Formula; Symmetry; Method; Result; experimental value
Zn2Sr; P6/mmm, #191; r2SCAN; "optical absorption per unit volume of a small spherical particle in water between 400 and 700 nm 43 μm²/μm³; optical absorption per unit volume of a small spherical particle in water between 700 and 1350 nm 5.5 μm²/μm³"; -
lead diselenide (PbSe2); Pnnm, #58; HSE06; "theoretical minimum direct band gap 1.09 eV; theoretical energy gap including spin-orbit interaction 0.28 eV; theoretical minimum vertical band gap in the presence of SOC 0.43 eV"; -
Mo5C2; C2/c, #15; r2SCAN; "elastic tensor component C44 155 GPa; elastic tensor component C55 112 GPa; elastic tensor component C66 117 GPa; elastic tensor component C15 22.7 GPa; elastic tensor component C25 0.5 GPa; elastic tensor component C35 -22.4 GPa"; -
AgSn2; I4/mcm; r2SCAN; cell volume per atom 23.7 Å³/atom; -
SrBaAs6; Cm, #8; r2SCAN+rVV10; "Ba 5p orbital occupancy per atom 6.0; occupied Ba 5p band centre relative to EF -13.74 eV; As 4s orbital occupancy per atom 1.7; occupied As 4s band centre relative to EF -11.27 eV; As 4p orbital occupancy per atom 3.7; occupied As 4p band centre relative to EF -3.51 eV"; -
TaHf3C2As2; P3m1, #156; r2SCAN; "Ta–C nearest-neighbor distance 2.26 Å; Hf–C nearest-neighbor distance 2.31 Å; Ta–As nearest-neighbor distance 2.65 Å; Hf–As nearest-neighbor distance 2.71 Å"; -
BaMg2GaSi; I4mm; r2SCAN; "ε″ (interband, 3 eV) 14; ε″ (interband, 5 eV) 5.4"; -
IrLaBa2O6; C2/m, #12; HSE06; theoretical energy gap 0.96 eV; -
InGdBa2Se5; Cmc21, #36; r2SCAN+rVV10; "average volume of barium atoms by Bader partitioning 27.0 Å^3; average volume of gadolinium atoms by Bader partitioning 17.7 Å^3; average volume of indium atoms by Bader partitioning 20.0 Å^3; average volume of selenium atoms by Bader partitioning 35.5 Å^3"; -
C5H3BrN2S; P21/c, #14; r2SCAN+rVV10; "abs(CQ) for Br 591 MHz; highest Br NQR frequency 296 MHz"; -
ZrRuPtIn; I-4m2; r2SCAN; "unscreened free-electron (Drude) plasma energy 4.78 eV; minimum Drude plasma frequency over polarization directions 1.83 eV; position of the lowest plasmon resonance 13.93 eV; solar absorptance αs (opaque) 44 %; daylight transmittance of a 10 nm film 18 %; width of the hyperbolic frequency range 1.08 eV"; -
BaAl2O4; P6322; r2SCAN; "effective mass of electrons in the (001) plane 0.46 m_0; electron effective mass along [001] 0.51 m_0"; -
Ce3ThPu2P6; C2/m; r2SCAN; "Pu–P nearest-neighbor distance 2.91 Å; Th–P nearest-neighbor distance 2.92 Å; Ce–P nearest-neighbor distance 2.95 Å"; -
Hg3Cs2I8; Cm, #8; r2SCAN+rVV10; formation energy per atom -0.80 eV/atom; -
NiAs-type MgTe; P63/mmc; r2SCAN+rVV10 shifted to the HSE06 gap; "theoretical absorption onset energy minus bandgap 1.46 eV; threshold energy for direct absorption of 10 per micrometer 3.19 eV; α at 589 nm (direct transitions only) 0.00 per μm; photovoltaic efficiency limit of a 0.5 μm film from direct optical transitions 2.3 %"; -
scandium monotelluride (ScTe); Fm-3m, #225; r2SCAN+rVV10; cell volume per atom 25.1 Å³/atom; ScTe (P63/mmc): volume 24.71 Å³/atom (293 K, diffraction)
Sr2BaAs4; Fdd2, #43; r2SCAN+rVV10; formation energy per atom -1.17 eV/atom; -
C5H6OS2; Pna21, #33; r2SCAN+rVV10; theoretical minimum direct band gap 3.27 eV; -
La2InGa3; Fmmm; r2SCAN; bulk modulus B0 68 GPa; -
Pt2RhLa8; C2/m, #12; r2SCAN; magnetic moment per atom 0.10 μB/atom; -
NiMn4Hf5; P4/mmm, #123; r2SCAN; "DOS at EF with SOC 0.67 per eV per atom; cohesive energy including spin-orbit coupling 4.87 eV/atom"; -
C11H10BrNO2; P21, #4; r2SCAN+rVV10; "conduction-band density-of-states effective mass 6.7 m_0; CB effective density of states at 300 K 4.4e+20 cm^-3; spacing of the two lowest CBs 0.00 eV; effective mass of holes 6.8 m_0; hole DOS mass mdh 7.3 m_0; VB effective density of states at 300 K 5e+20 cm^-3"; -
Zn2Au2Y; I4/mmm, #139; r2SCAN; "average net Bader charge per Y atom 1.85 e; average net Bader charge per Au atom -1.26 e; average net Bader charge per Zn atom 0.33 e"; -
Y6Mg23S; Fm-3m; r2SCAN; "average volume of yttrium atoms by Bader partitioning 21.5 Å^3; average volume of magnesium atoms by Bader partitioning 20.5 Å^3; average volume of sulfur atoms by Bader partitioning 28.3 Å^3"; -